Simulation summary

* MgCdHg₂Te₄ (P-42m): PET-OMAD-S+D3(BJ) (machine-learned potential) volume 32.9 Å³ per atom
* gamma-FeSi₂: DFT (PBEsol) volume 12.7 Å³ per atom; vs experimental value: FeSi2 (P4/mmm): volume = 12.88 Å³/atom (diffraction)